AgSnCl3 (P1) was studied in HSE06 hybrid DFT, where its theoretical bandgap equals 3.86 eV.
In the lab, Ba3Ge4 (Cmmm) at ambient pressure shows a volume of 31.12 Å³/atom (diffraction). orthorhombic Ba3Ge4 (Immm, No. 71) (P = 6 GPa) was studied in r2SCAN meta-GGA, where its mean atomic volume equals 27.1 A^3/atom.
Within rSCAN, tetragonal Cu3PS4 (I-42m, No. 121) (remark: doubtful: it includes the strain energy of another functional's geometry) is found to have a ΔHf of -0.38 eV per atom.
monoclinic Co7V3 (C2/m, No. 12) (biaxially strained by +1% in the (100) plane, cell otherwise fixed) was studied in r2SCAN meta-GGA, where its DOS near EF (about ±0.2 eV) equals 0.891 states/eV per atom, its strain energy per atom equals 4.060 meV atom⁻¹ and its mean biaxial stress (tension positive) equals 5.903 GPa.
rhombohedral BiSc2LiO6 (R3, No. 146) (biaxially strained by -2.25% in the (0001) plane, cell otherwise fixed) was studied in r2SCAN meta-GGA (remark: doubtful), where its direction-averaged hole mass mh (harmonic mean) equals 1.850 m_e.
Within r2SCAN meta-GGA, rhombohedral WNb2HfC4 (R3m, No. 160) is found to have a bulk modulus K of 312 GPa.
orthorhombic HgAs2 (Pna21, No. 33) was studied in r2SCAN meta-GGA, where its mean atomic volume equals 27.6 A^3/atom.
trigonal Sr3Al3Si2VO14 (P321, No. 150) was studied in r2SCAN meta-GGA, where its theoretical bandgap equals 2.34 eV.
hexagonal AlTaHf (P63/mmc, No. 194) was studied in BEEF-vdW, where its theoretical bandgap equals 0.00 eV.
monoclinic InPd2 (C2/m, No. 12) was studied in r2SCAN meta-GGA, where its mean atomic volume equals 16.5 A^3/atom.
cubic TiMnF6 (Fm-3m, No. 225) (-1.5% (111) biaxial strain) was studied in r2SCAN meta-GGA (remark: doubtful), where its direction-averaged hole mass mh (harmonic mean) equals 1.396 m_e.
cubic Co4IrTi (F-43m, No. 216) was studied in PET-OMat-S (machine-learned potential), where its arithmetic mean of the Voigt and Reuss shear moduli equals 86.39 GPa, its polycrystalline Young's modulus (Hill) equals 226.9 GPa, its elastic constant C11 equals 311.4 GPa, its elastic constant C12 equals 148.1 GPa, its elastic constant C44 equals 89.71 GPa and its VRH Poisson's ratio equals 0.313.
Within optB88-vdW, Ti2Mo2C3 (R-3m) is found to have a DOS near EF (about ±0.2 eV) of 0.513 states/eV per atom.
orthorhombic GaNb3N (Cmcm, No. 63) (-0.8% (001) biaxial strain) was studied in r2SCAN meta-GGA, where its unit cell dimension a equals 3.274 angstrom, its b lattice parameter equals 10.48 angstrom, its length of lattice vector c equals 8.378 angstrom, its ρ_calc equals 8.378 g/cm³, its mean nearest-neighbor separation equals 2.266 angstrom and its minimum first-shell coordination distance d_min of Nb equals 2.149 angstrom.
Within rev-vdW-DF2, CaInI3 (Cmcm) is found to have a theoretical bandgap of 2.78 eV.
Within r2SCAN meta-GGA, orthorhombic CuAg2PS4 (Ama2, No. 40) is found to have a ΔE vs. I-4 order of 13.23 meV atom⁻¹.
rhombohedral Al4AgNi2 (R-3m, No. 166) was studied in r2SCAN meta-GGA, where its DOS near EF (about ±0.2 eV) equals 0.400 states/eV per atom.
Mg4NiPtS8 (C2/m) (-0.8% uniaxial strain along [100]) was studied in PBEsol+DMFT, where its largest paramagnetic-state d-shell local moment at long times equals 0.149 Bohr magnetons, its highest instantaneous on-site magnetic moment of the d electrons equals 1.135 Bohr magnetons and its quasiparticle mass enhancement 1/Z equals 1.099.
cubic AgFr2Cl6 (Fm-3m, No. 225) (P = 4.5 GPa) was studied in DFT (PBEsol), where its mean atomic volume equals 24.5 A^3/atom.
Within r2SCAN-L, Zr2TiBi (Cmcm) is found to have a DOS near EF (about ±0.2 eV) of 1.098 states/eV per atom.
Experimentally, unstrained TiCu2Rb2S4 (P42/mcm) has a volume of 22.95 Å³/atom (153 K, diffraction). Within PET-OMat-S (machine-learned potential), tetragonal TiCu2Rb2S4 (P42/mcm, No. 132) (-0.5% (001) biaxial strain) is found to have a mean atomic volume of 23.4 A^3/atom.
Within optB88-vdW, CrCo4Ga3 (P4/mmm) is found to have a theoretical bandgap of 0.00 eV.
Pt3Pb3STe5 (Cm) was studied in PET-OMat-S (machine-learned potential), where its lowest optical phonon frequency at Γ (imaginary shown as negative) equals 13.21 cm⁻¹.
Within HSE06+D3, β-KrF2 (P42/mnm, No. 136) (P = 8 GPa) is found to have a change in cell volume of -24.67 %.
Within DFT-LDA, MnPdNiGa (I-4m2) (+2% biaxial strain in the (001) plane) is found to have a magnetic moment of 0.98 μ_B/atom.
hexagonal CuCo3 (P-6m2, No. 187) was studied in mBEEF, where its magnetic moment equals 1.31 μ_B/atom.
orthorhombic In3BSb4 (Amm2, No. 38) was studied in LAK (remark: doubtful: it includes the strain energy of another functional's geometry), where its ΔHf equals 0.06 eV per atom.
Within TASK, trigonal CrAg2O2 (P-3m1, No. 164) (uud state) is found to have a magnetic moment of 0.18 μ_B/atom.
Within optB88-vdW, CS2 (Pbcn) is found to have a direction-averaged hole mass mh (harmonic mean) of 1.041 m_e.
tetragonal Pb2LaCsO6 (P4/mmm, No. 123) was studied in SevenNet-0 (machine-learned potential), where its lowest optical phonon frequency at Γ (imaginary shown as negative) equals -101.5 cm⁻¹.
ZnHF (Pmn21) (on the lattice of MgHF) was studied in evGW0@PBEsol, where its photon energy at which the absorption coefficient reaches 10 μm⁻¹ equals 4.941 eV, its R at 589 nm equals 9.573 %, its refractive index n (λ = 589 nm) equals 1.896, its imaginary part of the refractive index at 589 nm equals 0.000, its refractive index n (λ = 193 nm) equals 1.482 and its imaginary part of the refractive index at 193 nm equals 1.213.
tetragonal Al6Ni4CoIr (I4mm, No. 107) was studied in DFT (PBEsol), where its bulk modulus K equals 186 GPa.